We ran PBE0@PBE on a (110)-oriented surface of lithium metasilicate (Cmc21) (t_film = 14.0 Å) and found that its E_vac − E_CBM is 0.86 eV.
We ran r2SCAN+D4 on neutral P on the N site (next to 2 Al and 2 In) in In5Al2N2P5 (Imm2) (28-atom supercell, referenced to the pure elements) (remark: doubtful: it includes the strain energy of another functional's geometry) and found that its ΔEf is -0.72 eV.
We ran PBEsol on the (100) surface of CrB-type LaGa (Cmcm) (8.9 Å film) and found that its electronic density of states near the Fermi level (within about 0.2 eV) is 0.952 states/eV per atom.
We ran WC on the (001) surface of La3Pt2Cu4 (C2/m) (8.0 Å film) and found that its surface energy σ is 1.25 J m⁻².
We ran HSE06 on a Cd substitutional on In in InCuHfSe3 (Cmcm) (site fraction 1/6) and found that its calculated largest Eg near the Fermi energy is 0.518 eV and its calculated gap between the highest occupied and lowest unoccupied levels is 0.000 eV.
We ran HSE06+D3(BJ) on a neutral I vacancy in ZrCl2I2 (P2/c) (30-atom cell, from the pure elements) (remark: doubtful: it includes the strain energy of another functional's geometry) and found that its ΔEf is 2.62 eV.
We ran optPBE-vdW on the (110) surface of CoNi2Cu2Al5 (P4mm) (8.2 Å film) (remark: doubtful) and found that its E_vac − EF is 4.78 eV.
When Fr3K2AgSbP (R3m) is calculated with PBEsol, the mean atomic volume is 38.1 A^3/atom.
When the (100) surface of BaMnP (P4/nmm) (5.7 Å film) is calculated with PBEsol, the electronic density of states near the Fermi level (within about 0.2 eV) is 0.940 states/eV per atom, the spin polarization around the Fermi energy is -27.02 % and the largest on-site spin moment is 2.296 μB.
We ran r2SCAN+rVV10 on a (11-20)-oriented surface of BeZnTe2 (P3m1) (t_film = 10.3 Å) and found that its calculated smallest direct gap is 2.696 eV.
When alpha-GeSe (Pnma) is calculated with r2SCAN, the calculated largest Eg near the Fermi energy is 1.034 eV and the calculated gap between the highest occupied and lowest unoccupied levels is 1.034 eV. Experimentally, it has a band gap of 1.2 eV (optical).
We ran r2SCAN+rVV10 on a two-dimensional crystal of Sn3Se3S (P21/m) (2-layer slab) and found that its cleaving energy is 0.52 J m⁻².
We ran HISS on the (100) surface of Pb3SnSe4 (I4/mmm) (12.1 Å film) and found that its calculated Eg is 1.37 eV.
We ran AM05 on a C substitutional on N in InGaAl2N4 (P-42c) (site fraction 1/16) (remark: doubtful) and found that its net μ_spin per cell is 0.332 μB and its largest on-site spin moment is 0.082 μB.
When a two-dimensional crystal of ordered ZrSe1.5Te0.5 (Cm) (1-layer) is calculated with HSE03 (remark: doubtful: this k-mesh is coarse for a metal), the E_vac − E_VBM is 5.39 eV.
We ran TM on cadmium oxide (P63/m) (remark: doubtful: the gap is so narrow that the bands may be crossed or inverted) and found that its calculated smallest direct gap is 0.096 eV. Measurements on CdO (rock salt, Fm-3m) find a smallest direct gap of 2.3 eV.